Calculated properties

| formula | symmetry | case | functional | remark | result | expt. |
|---|---|---|---|---|---|---|
| intermetallic FrSm₆₃ | Fm3̄m, cubic | - | DFT (PBEsol) | - | volume 32.0 Å³/atom | - |
| lanthanum silicide LaSi | Cmcm, orthorhombic | - | r2SCAN meta-GGA | - | formation energy -0.81 eV/atom | LaSi (Pnma): formation enthalpy -130 kJ/mol (298 K) |
| CuGe64 | R-3m | (10-11) surface | r2SCAN meta-GGA | - | adsorption energy of whole H2 in r2SCAN -0.07 eV | - |
| cesium bismuth oxide Cs₄Bi₂O₅ | C2/m, monoclinic | (010) face | r2SCAN+rVV10 | - | surface energy 0.43 J/m2 | - |
| AgO₇S₂ | C2/c, monoclinic | - | r2SCAN meta-GGA | - | shear modulus 7 GPa; Young's modulus 17 GPa | - |
| intermetallic LuScPd | I4₁/amd, tetragonal | interstitial H | r2SCAN meta-GGA | - | binding energy of one added H atom 0.83 eV; volume that one added H atom takes up 0.2 Å³; change of the cell's net moment with one H atom added 0.00 μB | - |
| hafnium molybdenum carbide Hf₁₅MoC₁₆ | R3̄m, rhombohedral | - | r2SCAN meta-GGA | - | volume 12.3 Å³/atom | - |
| CLu₂Te | R3̄m, rhombohedral | (101̄4) face | r2SCAN meta-GGA | on (10−14), next to C and Lu | barrier to splitting gaseous H2 in r2SCAN 0.16 eV; barrier to splitting adsorbed H2 in r2SCAN 0.33 eV; transition-state energy for splitting H2 in r2SCAN 0.16 eV; energy of H2's fragments side by side in r2SCAN -0.83 eV | - |
| zirconium telluride ZrTe₄ | P4/mcc, tetragonal | - | r2SCAN+rVV10 | - | density 6.34 g/cm³; energy above competing phases 19 meV/atom; cohesive energy 3.86 eV/atom; states at Fermi level 0.24 per eV per atom | - |
| magnesium hafnium nitride MgHf₃N₄ | I4/mmm, tetragonal | - | RPBE | - | adsorption energy of H by RPBE -0.50 eV | - |
| molybdenum gallium silicide Mo₃GaSi₅ | C2, monoclinic | - | r2SCAN meta-GGA | - | shear modulus 161 GPa; Young's modulus 386 GPa | - |
| erbium scandium arsenide Er₂ScAs₃ | Immm, orthorhombic | interstitial H | r2SCAN+rVV10 | 4f moments left out | binding energy of one added H atom -0.97 eV; volume that one added H atom takes up 1.2 Å³; change of the cell's net moment with one H atom added 0.00 μB | - |
| intermetallic BaAcCu₄ | C2/m, monoclinic | (113) face | r2SCAN meta-GGA | - | work function 2.74 eV | - |
| intermetallic Cu₂NiSn | Pmmn, orthorhombic | - | r2SCAN meta-GGA | - | volume 13.4 Å³/atom | Cu2NiSn (Fm-3m): volume 13.26 Å³/atom (diffraction) |
| Al₂CuGa₂Ge₈Li₃N₁₆ | P1, triclinic | - | HSE06 hybrid DFT | - | calculated least direct gap 2.75 eV; calculated band gap with spin-orbit coupling 2.74 eV | - |
| CuMnO₆Te | P4₂nm, tetragonal | - | r2SCAN+U | - | magnetic moment 0.22 μB/atom | - |
| actinium copper telluride AcCuTe₂ | R3̄m, rhombohedral | - | r2SCAN+rVV10 | - | density 5.18 g/cm³; energy above competing phases 345 meV/atom; cohesive energy 4.14 eV/atom | - |
| LaAcN2 | Pna21 | (010) surface, atoms: as cut | r2SCAN+rVV10 | - | semilocal ionisation energy 2.65 eV; semilocal electron affinity 1.87 eV | - |
| LuUO4 | P4/mmm | - | HSE06 hybrid DFT | - | calculated least direct gap 2.51 eV | - |
| chalcopyrite LiGaTe2 | I-42d | (102) surface | r2SCAN meta-GGA | - | surface energy 0.36 J/m2 | - |
| Tm6RuTe2 | P-62m | - | r2SCAN meta-GGA | - | formation energy -0.84 eV/atom | - |
| tungsten sulfide W₁₉S₃₆ | R3, rhombohedral | - | r2SCAN+rVV10 | - | formation energy -0.84 eV/atom | - |
| ClLaMgO₅SmY | P2₁/c, monoclinic | - | r2SCAN, with faces that a learned potential relaxed and DFT didn't | - | formation energy of a 5 nm particle, from slabs that a learned potential relaxed and DFT didn't -3.365 eV per atom | - |
| niobium molybdenum cobalt silicide NbMo₃Co₄Si₄ | C2, monoclinic | - | r2SCAN meta-GGA | - | density 8.20 g/cm³; energy above competing phases 47 meV/atom; cohesive energy 5.54 eV/atom; states at Fermi level 0.45 per eV per atom | - |